{"formula": "ZrIr7", "sg": "Fm-3m", "xc": "DFT-LDA", "V/N [Å³ per atom]": 14.3}
{"formula": "InGeP", "sg": "P6_3mc", "xc": "optPBE-vdW", "V/N [Å³ per atom]": 23.8}
{"formula": "TiMnFe2Ir2Al2", "sg": "P-4m2", "xc": "SevenNet-l3i5 (machine-learned potential)", "V/N [Å³ per atom]": 13.0}
{"formula": "LaCr2Si2", "sg": "I4/mmm", "case": "-0.8% uniaxial strain along [110]", "xc": "r²SCAN", "V/N [Å³ per atom]": 18.6}
{"formula": "Pd3InSn2", "sg": "P-6m2", "case": "at 1 GPa", "xc": "GGA-PBEsol", "V/N [Å³ per atom]": 19.9}
{"formula": "AuCu2GeTe4", "sg": "I-42m", "case": "+2% biaxial strain in the (001) plane", "xc": "PET-MAD-S 1.6 (machine-learned potential)", "V/N [Å³ per atom]": 27.8}
{"formula": "YWF6", "sg": "Fm-3m", "xc": "r²SCAN", "V/N [Å³ per atom]": 18.7}
{"formula": "C9H5N", "sg": "P-1", "case": "under 1 GPa pressure", "lab value": "C9H5N (P-1) at ambient pressure: volume = 11.28 Å³/atom (120 K, diffraction)", "xc": "rVV10", "V/N [Å³ per atom]": 10.1}
{"formula": "CsPdO6I", "sg": "P312", "xc": "GGA-PBEsol", "V/N [Å³ per atom]": 17.4}
{"formula": "Li3NbS3Se", "sg": "R3m", "xc": "DFT-LDA", "V/N [Å³ per atom]": 26.3}
{"formula": "WCr10", "sg": "C2/m", "case": "+0.5% biaxial strain in the (010) plane", "xc": "GGA-PBEsol", "V/N [Å³ per atom]": 11.7}
{"formula": "BiAs7S12", "sg": "Pm", "case": "(010) plane strained biaxially by -1.6%", "xc": "PET-OMAD-S+D3(BJ) (machine-learned potential)", "remark": "doubtful: it relaxed to a cell whose proportions differ from the given one's by over 8%", "V/N [Å³ per atom]": 19.3}
{"formula": "Ag2SbAlTe4", "sg": "C2", "xc": "GGA-PBEsol", "remark": "doubtful: it relaxed to a cell whose proportions differ from the given one's by over 8%", "V/N [Å³ per atom]": 32.9}
{"formula": "SiC", "sg": "P-4m2", "case": "(001) plane strained biaxially by -1%", "lab value": "unstrained SiC (R3m): volume = 10.33 Å³/atom (diffraction)", "xc": "GGA-PBEsol", "V/N [Å³ per atom]": 10.3}
{"formula": "TiCoAgAl", "sg": "I-4m2", "xc": "HSE12s", "remark": "doubtful: it relaxed to a cell whose proportions differ from the given one's by over 8%", "V/N [Å³ per atom]": 14.6}
{"formula": "CO2", "sg": "P4_2/mnm", "lab value": "CO2 (Pa-3): volume = 14.82 Å³/atom (150 K, diffraction)", "xc": "PBEsol+D3(BJ)-ATM", "V/N [Å³ per atom]": 15.0}
{"formula": "InGaAl6As8", "sg": "Cm", "xc": "SevenNet-l3i5+D3(BJ) (machine-learned potential)", "V/N [Å³ per atom]": 23.5}
{"formula": "CdBr2", "sg": "I-42d", "xc": "r²SCAN", "V/N [Å³ per atom]": 35.0}
{"formula": "Rb2TaBr6", "sg": "Fm-3m", "xc": "r²SCAN", "V/N [Å³ per atom]": 33.1}
{"formula": "Ti2WMoCo8", "sg": "P3m1", "case": "under 6 GPa pressure", "xc": "GGA-PBEsol", "V/N [Å³ per atom]": 11.4}
{"formula": "Sc3RuCoAl3Ga", "sg": "Pm", "case": "Pm configuration, 67% heteroatomic pairs", "xc": "GGA-PBEsol", "V/N [Å³ per atom]": 16.4}
{"formula": "Co2PtCu4", "sg": "Imm2", "xc": "SevenNet-l3i5 (machine-learned potential)", "V/N [Å³ per atom]": 12.2}
{"formula": "Cr3Pd7", "sg": "C2/m", "case": "moments aligned ferromagnetically", "xc": "GGA-PBEsol", "V/N [Å³ per atom]": 14.1}
{"formula": "Sr2ZnO2Cl2", "sg": "C2/m", "xc": "r2SCAN+rVV10", "V/N [Å³ per atom]": 20.1}
{"formula": "BeZn3Se4", "sg": "P-43m", "xc": "MS-B86bl", "V/N [Å³ per atom]": 21.6}
{"formula": "MnRh5Cu2", "sg": "I4/mmm", "case": "+0.8% biaxial strain in the (100) plane", "xc": "GGA-PBEsol", "V/N [Å³ per atom]": 12.9}
{"formula": "C14H4Te12", "sg": "P2_1", "xc": "HSE06+D3", "V/N [Å³ per atom]": 22.3}
{"formula": "MnFePt2Ni2", "sg": "P2", "xc": "GGA-PBEsol", "V/N [Å³ per atom]": 12.4}
{"formula": "Ga3B3As4Sb2", "sg": "P3m1", "case": "(0001) plane strained biaxially by -1.2%", "xc": "PET-MAD-S 1.6 (machine-learned potential)", "V/N [Å³ per atom]": 19.3}
{"formula": "CuSb", "sg": "P2_1/m", "case": "under 4 GPa pressure", "xc": "GGA-PBEsol", "V/N [Å³ per atom]": 17.6}
{"formula": "PbSbSe2I", "sg": "C2/m", "xc": "SevenNet-0 (machine-learned potential)", "V/N [Å³ per atom]": 34.6}
{"formula": "Li6TeO6", "sg": "R-3", "lab value": "volume = 9.69 Å³/atom (diffraction)", "xc": "B1WC", "V/N [Å³ per atom]": 9.5}